Simulation summary

At the r2SCAN+U level, BeV2O6 (space group C2) shows a volume expansion upon Li insertion of 6.2 %, a mean lithium intercalation potential of 2.68 V, an energy of the Li-filled structure relative to competing phases of 92 meV/atom, an incorporated Li content x (atoms/f.u.) of 1 and an average binding energy of interstitial Li of 2.68 eV.

According to r2SCAN, KBaAlMoO6 (space group F-43m) has a mass density of 5.53 g/cc, a formation energy ΔE_cp relative to the most competing phases of 130 meV/atom and a cohesive energy of the solid of 5.58 eV/atom.

At the r2SCAN level, the Cu1 Pt2 Si1 (101) surface (space group Pnma, No. 62) shows a work function φ of 5.04 eV.

According to r2SCAN+rVV10, La2 Pb1 Sb3 Se2 (space group C2/m, No. 12) has a cell volume per atom of 29.3 Å^3/atom.

According to r2SCAN, Al17 Mn7 O32 (space group P-43m, No. 215) has a bulk modulus B_0 of 194 GPa.

At the r2SCAN level, the beta-barium orthotitanate (10-1) surface shows a γ_surf of 0.67 J/m^2.

According to r2SCAN+rVV10, Bi6 Pb3 Sr3 Te16 (space group R-3m, No. 166) has a ΔE_f of -0.61 eV/atom.

According to r2SCAN+D4, Ir4 Li3 Te12 Zr2 (space group P2/m, No. 10) has a mass density of 7.83 g/cc, a formation energy ΔE_cp relative to the most competing phases of 76 meV/atom and an electronic DOS g(E_F) of 0.21 per eV per atom.

At the r2SCAN level, the (211) surface of Lu4Ge3 (space group I-43d) shows a γ_surf of 1.45 J/m^2.

According to r2SCAN+rVV10, As1 Si3 (space group P-3m1, No. 164) has a mass density of 3.07 g/cc, a formation energy ΔE_cp relative to the most competing phases of 23 meV/atom and a cohesive energy of the solid of 4.41 eV/atom.

At the r2SCAN level, Ga4 Mn1 Ni2 (space group R-3m, No. 166) shows a G of 57 GPa and a modulus of elasticity of 149 GPa.

At the HSE06 level, B3ON2F (space group Cc) shows a calculated smallest direct gap of 6.16 eV.

At the r2SCAN level, an isolated Cu impurity in Hf5 Re24 (space group I-43m, No. 217) shows a ΔH_sol(Cu) of 0.64 eV, a Cu solution enthalpy at saturation of 0.64 eV, a Cu-induced volume change per dopant atom of -5.6 Å^3 and a heat of solution at saturation minus that from the element of 0.00 eV.

At the r2SCAN+rVV10 level, Cd2 Li6 Se12 Si3 Zn1 (space group Pmn2_1, No. 31) shows a G of 16 GPa and a modulus of elasticity of 42 GPa.

According to HSEsol, Ag1 Bi1 La12 Mg5 O36 Pt5 (space group P-1, No. 2) has a net magnetic moment μ of 0.00 μB/atom.

According to r2SCAN, CdGa2O4 (cadmium gallate) (space group R-3m, No. 166) has a net magnetic moment μ of 0.00 μB/atom.

According to r2SCAN+rVV10, Mn3 O8 Te2 (space group C2, No. 5) has an exfoliation energy of 34.9 meV/Å² and an E_exf (no vdW term) of 17.0 meV/Å².

At the r2SCAN level, the (10-14) surface of PrAlO3 (space group R-3c) (remark: 4f levels left out) shows an ionization potential (IP) of 6.60 eV.

According to r2SCAN+rVV10, As4 Ca8 Cd3 Mg1 Te6 (space group P3m1, No. 156) has a cell volume per atom of 28.1 Å^3/atom.

At the r2SCAN+rVV10 level, the Cu1 Na1 Sn1 Te2 (001) surface (space group Pnma, No. 62) shows a γ_surf of 0.32 J/m^2.

According to HSE06, Mg3 O5 Zn2 (space group C2/m, No. 12) has a calculated smallest direct gap of 4.83 eV.

According to r2SCAN, Br8 Hf1 Zr1 (space group P2, No. 3) has a G of 4 GPa and a modulus of elasticity of 11 GPa.

Experiment gives GaSe (R3m) a band gap of 2.0 eV. At the HSE06+D3 level, gamma-gallium selenide (space group R3m, No. 160) shows a calculated energy band gap of 1.74 eV.

According to r2SCAN, wurtzite-derived cadmium germanium nitride has a mass density of 6.74 g/cc, a formation energy ΔE_cp relative to the most competing phases of -7 meV/atom and a cohesive energy of the solid of 3.74 eV/atom.